With SCAN, we obtain for LaSO (Cmce, orthorhombic) (-3.6% equibiaxial strain in (010), other strain components zero) a strain-induced change in total energy of 38.79 meV atom⁻¹ and an avg. in-plane stress (+ = tension) of -9.371 GPa.
With rVV10, we obtain for Na2H16SO12 (P-1, triclinic) an atomic volume of 8.6 Å³ per atom. In experiments on it, the volume is 8.45 Å³/atom (293 K, diffraction).
Calculations on Co7AgNi2 (P3m1, trigonal) with MACE-MPA-0 (machine-learned potential) yield an incompressibility of 173 GPa.
Calculations on VMo2PtTe8 (P2/m, monoclinic) with HSE (remark: doubtful) yield a calculated band-gap energy of 0.00 eV.
Calculations on Ba3Ta2CrO9 (P-3m1, trigonal) (under uniaxial strain of -1% in the [0001] direction) with r2SCAN+rVV10 yield a calculated band-gap energy of 0.00 eV.
With GLLB-SC, we obtain for AgGaS2 (I-42d, tetragonal) (in the AgGaSe2 lattice) a hole conductivity effective mass (directional harmonic mean) of 0.540 m_0.
Calculations on Ca4Mg2As2BiSb (Cm, monoclinic) (+1% strain along [001], no Poisson relaxation) with HSE yield a calculated minimum direct band gap of 1.611 eV.
With SCAN, we obtain for HfPtO4 (I4_1md, tetragonal) a calculated minimum direct band gap of 1.605 eV.
Calculations on Sc2CI2 (R-3m) (started as R-3m) with r2SCAN+D3(BJ) yield an atomic volume of 23.2 Å³ per atom.
With SevenNet-l3i5 (machine-learned potential), we obtain for Ta4Ag (I4/m) (remark: doubtful: it relaxed to a cell whose proportions differ from the given one's by over 8%) an incompressibility of 155 GPa.
With r2SCAN+rVV10+SOC, we obtain for Pb4CGe3 (P3m1, trigonal) (remark: doubtful: it includes the strain energy of another functional's geometry) an enthalpy of formation of 0.61 eV/atom.
Calculations on Fe2CoPdNi4 (P4/mmm, tetragonal) with GGA-PBEsol yield an atomic volume of 11.2 Å³ per atom.